DFT results

Calculations on GaInN2 (space group No. 156) with hybrid DFT (HSE06) yield a computed energy band gap of 1.3 eV. In the lab, In0.5Ga0.5N (alloy, wurtzite, P63mc) shows a band gap of 1.75 eV (film, 295 K, optical absorption).